Y2Sc2AlIn3N8 (P2), +1.5% uniaxial strain along [001]
functional: PBE
E_strain: 2.356 meV/atom
uniaxial stress (+ tensile, − compressive): 3.940 GPa

thallium indium disulfide-III (#194), (11-20) biaxial strain, ε = -1%
functional: PBEsol
strain perpendicular to the (11-20) plane: 0.895 %

B27-titanium monoboride, (001) biaxial strain, ε = +0.8%
functional: PET-OMAD-S (machine-learned potential)
E_strain: 1.910 meV/atom
mean biaxial stress (tension positive): 3.646 GPa

SnGeO4 (#30), (001) biaxial strain, ε = -3%
functional: revTPSS
remark: doubtful
direction-averaged hole mass mh (harmonic mean): 0.827 m0

Heusler LiAg2Sn
functional: PET-MAD-S 1.6 (machine-learned potential)
shear modulus (VRH average): 22.37 GPa
polycrystalline Young's modulus (Hill): 60.12 GPa
elastic modulus C11: 73.36 GPa
elastic modulus C12: 59.34 GPa
elastic modulus C44: 46.13 GPa
Voigt-Reuss-Hill Poisson ratio ν_VRH: 0.344

HfTi2MoSi8 (#6)
functional: r2SCAN
volume: 14.6 A^3/atom

Ni (nickel)
functional: PBE
net magnetization: 0.62 μ_B/atom
expt.: saturation moment per atom 0.606 μB (fcc, 0 K)

LiCaSb (#129), (001) biaxial strain, ε = +2%
functional: WC
volume: 25.0 A^3/atom

MoAs (P63/mmc)
functional: LDA
mean density of states in a window of roughly ±0.2 eV centred on EF: 0.495 states/eV per atom

Ti2NbN3 (#164), +1.5% axial strain in the [0001] direction
functional: LAK
mean density of states in a window of roughly ±0.2 eV centred on EF: 0.441 states/eV per atom

ZrTiCl8 (#3)
functional: PBE+D3(BJ)
E_f: -1.78 eV/atom

c-boron nitride
functional: r2SCAN+rVV10
volume: 5.9 A^3/atom
expt.: volume 5.91 Å³/atom (diffraction)